DFT results

[r2SCAN] praseodymium ruthenium germanide (PrRuGe) in #129, face: (0 0 1): area-weighted mean surface energy from the Wulff construction = 0.93 J/m2, percentage area of the main crystallographic form in the equilibrium habit = 49 %, flatness of the Wulff construction = 2.43, elongation ratio of the Wulff shape = 1, sphericity of the equilibrium crystal shape = 0.82, energy of formation of a 5 nm nanocrystal = -0.523 eV per atom
[r2SCAN+rVV10] cesium magnesium sulfide (Cs2MgS3) in #9: calculated VBM–CBM gap = 2.54 eV
[r2SCAN] neodymium scandium hafnium nitride (Nd2Sc13Hf15N30) in #12: K_0 = 236 GPa
[HSE06] ScAlV2O6 in R3: calculated VBM–CBM gap = 2.82 eV
[r2SCAN] Fe-Ni-Pt compound FeNiPt in #44: ΔH_f = -0.23 eV per atom
[r2SCAN] niobium chromium carbide (NbCrC) in #129: surface energy of the most stable facet and termination = 1.59 J/m2, electron work function for the energetically most favorable surface orientation and termination = 3.24 eV
[HSE06 with spin-orbit coupling] GaSi2As in R3m: calculated VBM–CBM gap = 1.21 eV
[r2SCAN+rVV10] GeTe3 in Pmm2: atomic volume = 30.1 Å^3/atom
[r2SCAN] vanadium molybdenum oxide (V2Mo2O11) in #59: calculated E_g^dir = 1.44 eV
[r2SCAN] V15TiZn7GdO48 in #1 (remark: the magnetic order is undecided): net magnetic moment μ = 0.10 μB per atom
[HSE06] scandium gallium oxide (Sc2Ga4O9) in #12: calculated VBM–CBM gap = 4.75 eV
[HSE06] indium gallium phosphide (InGaP2) in #26: calculated VBM–CBM gap = 1.81 eV; vs observed: InGaP2 (alloy, F-43m): band gap 1.9 eV (295 K)